* V5S4 (I4/m), I substituting for S, 1 in 12: HSE06 average DOS within approximately ±0.4 eV of the Fermi level 0.410 states/eV per atom
* NbW$_{3}$Se$_{7}$Te (P3m1), P on the Se site (PSe) (site 4 of 7), 1 in 21: LDA (remark: doubtful: it includes the strain energy of another functional's geometry) substitutional energy 1.44 eV
* Be2CuGaSe4 (I-42m), Co substituting for Cu, 1 in 4: DD-r2SCANH (remark: doubtful) theoretical largest gap near E$_{F}$ 0.921 eV, theoretical energy of the lowest unoccupied state relative to the highest occupied state 0.893 eV
* Zr3Se2Te4 (P-3m1), Sn substituting for Zr (next to 6 Te), 1 in 12: LDA (remark: doubtful: it includes the strain energy of another functional's geometry) substitutional energy 3.19 eV
* KLaS$_{2}$ (R$\bar{3}$m), (11$\bar{2}$0) face, 6.4 Å film: LDA theoretical minimum direct energy gap 1.650 eV
* ST12 Ge, Re at a substitutional site (ReGe) (site 1 of 2), 1 in 48: TASK total magnetization of the cell 1 μB, maximum site-projected spin moment 0.997 μB
* KCd$_{4}$P$_{3}$ (R$\bar{3}$m), Ga on the Cd site (GaCd) (3-fold site), 1 in 16: r2SCAN+D4 (remark: doubtful) substitutional energy 0.50 eV
* MgTi$_{2}$Nb (P4/mmm): HSE06 average DOS within approximately ±0.4 eV of the Fermi level 0.951 states/eV per atom
* Ba$_{2}$Pd$_{4}$SnSb$_{3}$ (P$\bar{4}$m2), neutral Sb vacancy (VSb) (5-fold site), 30-atom cell, from the pure elements: PBEsol formation energy 2.53 eV
* La$_{4}$SbTe$_{2}$Se (P2/m): PBEsol average DOS within approximately ±0.4 eV of the Fermi level 0.563 states/eV per atom
* InGa$_{2}$Al$_{2}$P$_{5}$ (I$\bar{4}$m2): r2SCAN formation energy -0.57 eV/atom
* OsK2RbO4 (I-4m2), (100) slab, 12.7 Å thick: PBEsol net magnetic moment μ 0.12 μB per atom
* Al$_{2}$SiS (I$\bar{4}$2d), (110) face, 11.7 Å film: HSE06 IP 5.53 eV
* MnGa$_{4}$ (R$\bar{3}$m), Ta on the Mn site (TaMn), 1 in 6: PBEsol a-axis lattice constant 7.901 Å, unit-cell edge length c 4.839 Å, avg. dopant–NN distance (8 neighbors) 2.511 Å, relative change in volume per atom 3.868 %
* Ti$_{3}$Pt$_{5}$ (P4/mmm), (110) face, 4.7 Å film: HSE06 theoretical VBM–CBM gap 0.00 eV
* InGaAsSb (Pmm2): PET-MAD-S 1.6 (machine-learned potential) highest zone-center phonon frequency of the computed cell 225.6 cm^-1, energy of mixing ΔE$_{mix}$ (reference states: Ga$_{2}$AsSb and In$_{2}$AsSb, both in space group P$\bar{4}$m2) 18.58 meV per atom
* beta-GaTe, Be on the Te site (BeTe), 25% Be: r2SCAN+rVV10 a-axis lattice constant 3.955 Å, unit-cell edge length c 16.50 Å, avg. dopant–NN distance (3 neighbors) 2.513 Å, relative change in volume per atom -8.171 %
* Hf$_{5}$S$_{8}$Se$_{2}$ (P3m1), N on the S site (NS) (site 6 of 8), 1 in 24: r2SCAN+D3(BJ) a-axis lattice constant 3.631 Å, unit-cell edge length c 29.83 Å, avg. dopant–NN distance (3 neighbors) 2.039 Å, relative change in volume per atom -0.901 %
* W3VS4Se4 (Cm), neutral S-on-Se antisite (site 4 of 4), 24-atom cell, from the pure elements: HSE06+D3(BJ) (remark: doubtful: it includes the strain energy of another functional's geometry) formation energy -0.47 eV
* Sc5SnTe5 (C2/m): PBEsol volume 26.2 A^3/atom
* Ti$_{3}$V$_{2}$Al (Cmmm): vdW-DF2 average DOS within approximately ±0.4 eV of the Fermi level 1.691 states/eV per atom
* Zr3CoRuSn3 (P-62c): r2SCAN volume 19.6 A^3/atom
* Co$_{3}$Si$_{7}$ (Im$\bar{3}$m), Ga on the Si site (GaSi) (4-fold site), 1 in 28: SCAN+rVV10 theoretical energy of the lowest unoccupied state relative to the highest occupied state 0.000 eV
* Ta5Rh4Pt (P4/mmm): MACE-MPA-0 (machine-learned potential) formation energy -0.51 eV/atom
* Zn$_{4}$Al$_{3}$ (P6$_{3}$/m), (0001) face, 9.2 Å film: HSE06 average DOS within approximately ±0.2 eV of the Fermi level 0.299 states/eV per atom
* Mg$_{5}$Al$_{9}$ (R$\bar{3}$m), Pb on the Al site (PbAl) (site 1 of 3), 1 in 36: LDA (remark: doubtful: it includes the strain energy of another functional's geometry) substitutional energy 0.31 eV
* r-BN, Si on the N site (SiN), 1 in 32: SCAN+rVV10 theoretical largest gap near E$_{F}$ 1.857 eV, theoretical energy of the lowest unoccupied state relative to the highest occupied state 1.170 eV [lab value: undoped BN (3-layer polytype, R3m): optical gap = 5.95 eV (8 K, micro-photoluminescence)]
* GaBP$_{2}$ (P3m1): r2SCAN formation energy -0.22 eV/atom
* L10 VIr, Nb on the Ir site (Nb$_{Ir}$), 1 in 16: LDA (VWN) average DOS within approximately ±0.4 eV of the Fermi level 0.969 states/eV per atom
* 1T-NbS$_{2}$ (P$\bar{3}$m1), Si on the S site (SiS), 2.78% Si: GFN1-xTB (tight binding) (remark: doubtful: the cells may differ in a second way, such as a distortion that only some of them made, so their differences needn't come from the stated change) average DOS within approximately ±0.4 eV of the Fermi level 0.902 states/eV per atom
* Nb$_{4}$SiC$_{2}$ (Cmcm), neutral Nb vacancy (VNb) (16-fold site), 42-atom cell: r2SCAN largest host-atom relaxation distance 0.265 Å
* MnBiS$_{2}$Br (C2/m), neutral Mn vacancy (VMn) (next to 4 Br and 2 S), 30-atom cell: PBEsol+DMFT (remark: not the ground state) maximum dynamically screened moment of a d shell in the paramagnetic state 4.764 μB, maximum instantaneous local moment of a d shell 4.790 μB